Simulation summary

With GGA-PBEsol, we obtain for Ge2Sb2Te5 (010) (space group No. 8) (6.0 Å film) a CBM depth below vacuum of 3.86 eV.

With GGA-PBE, we obtain for a sheet of Pb8Se5S3 (remark: doubtful: the cell and its end members may not have kept one structure) a mixing enthalpy ΔH_mix with respect to PbSe and PbS in the same 2D structure of 0.493 meV/atom.

With GGA-PBE, we obtain for ordered GaP0.5Sb0.5 (11-20) (space group No. 156) (6.2 Å film) an E_vac − E_VBM of 5.01 eV.

With r²SCAN, we obtain for a neutral Ta vacancy (site 1 of 2) in Ta3TiC4 (space group Cmmm) (32-atom cell) an electronic DOS in a window of about ±0.4 eV centered on the Fermi energy of 0.222 states/eV per atom.

Calculations on InGa2Se2S (space group Cm) with r2SCAN+rVV10 (remark: doubtful: it includes the strain energy of another functional's geometry) yield an E_form of -0.69 eV atom⁻¹.

Calculations on Zn3TeO2 (space group Cmc21) with GGA-PBE yield an E_form of -0.98 eV atom⁻¹.

Calculations on a freestanding sheet of GeBiInTe4 (space group No. 160) (1 layer) with rVV10 (remark: doubtful) yield an E_vac − E_VBM of 5.12 eV.

Calculations on a V(Al)⁰ center (site 2 of 2) in GaAl2N3 (space group No. 156) (24-atom cell) with GGA-PBEsol (remark: doubtful: the moment doesn't fit the electron count, so bands are partly filled on this k-mesh) yield a cell spin magnetic moment of 1.292 μ_B and a largest local magnetic moment (spin contribution) of 0.304 μ_B.

Calculations on LiHg3 (0001) (space group No. 194) (4.8 Å film) with LDA (VWN) (remark: doubtful: it includes the strain energy of another functional's geometry) yield a surface energy per unit area of 0.66 J m⁻².

With DFT-LDA, we obtain for a freestanding sheet of monoclinic GeP (1 layer) a CBM effective mass of 0.25 m0.

Calculations on a freestanding sheet of 1T-PtSSe (1 layer) with PBE+D3(BJ) (remark: doubtful) yield an E_vac − E_VBM of 6.32 eV.

Calculations on AlCu (100) (space group No. 12) (3.8 Å film) with EAM (force field) yield a surface energy per unit area of 1.39 J m⁻².

Calculations on the (010) facet of sinoite (Si2N2O) (8.3 Å film) with PBE0@PBE yield an E_vac − E_VBM of 7.88 eV.

Calculations on ordered W0.5Mo0.5S2 (space group No. 8) with DFT-LDA yield a hole effective mass (harmonic mean over directions) of 0.648 m0.

With PW91, we obtain for a freestanding sheet of GeBi2Te4 (space group No. 166) (2 layers) an E_vac − E_VBM of 4.19 eV.

With r²SCAN, we obtain for the (11-20) surface of HfMoN2 (space group P-6m2) (9.1 Å film) a calculated Eg of 0.00 eV.

Calculations on a freestanding sheet of Sb2S3 (space group No. 166) (3 layers) with r2SCAN+D4 yield a calculated Eg of 0.54 eV. Experiment gives bulk Sb2S3 (orthorhombic, Pnma) a band gap of 1.7 eV (300 K).

With GGA-PBEsol, we obtain for a B(N) center in Ti2HfCN2 (space group No. 139) (1 in 10) a length of lattice vector a of 3.111 angstrom, a length of lattice vector c of 12.97 angstrom, a mean distance between the dopant and its 6 nearest neighbours of 2.196 angstrom and a relative change in volume per atom of 1.095 %.

Calculations on hexagonal CdS (11-20) (10.3 Å film) with GGA-PBEsol yield a CBM depth below vacuum of 4.33 eV. Experimentally, CdS (P63mc) has an electron affinity of 4.5 eV (n-type).

Calculations on the (110) surface of L10 NiPd (space group P4/mmm) (11.5 Å film) with PET-OMat-S (machine-learned potential) yield a surface energy per unit area of 1.77 J m⁻².

With DFT-LDA, we obtain for a sheet of Sn4S5Se3 (space group Pm) (1 layer) a calculated Eg of 0.78 eV. Measurements on bulk SnS1.25Se0.75 (alloy, P-3m1) find an optical gap of 1.71 eV (300 K, piezoreflectance).

Calculations on the (010) surface of Hf2CN (space group Pmmn) (4.5 Å film) with DFT-LDA (remark: doubtful: it includes the strain energy of another functional's geometry) yield a surface energy per unit area of 2.27 J m⁻².

Calculations on ZrSnO4 (space group No. 51) with r²SCAN yield a CBM effective mass of 0.87 m0.

With r2SCAN+D3(BJ), we obtain for ordered Zn0.25Cd0.75Te0.25Se0.75 (space group No. 160) an average volume per atom of 28.2 Å3/atom.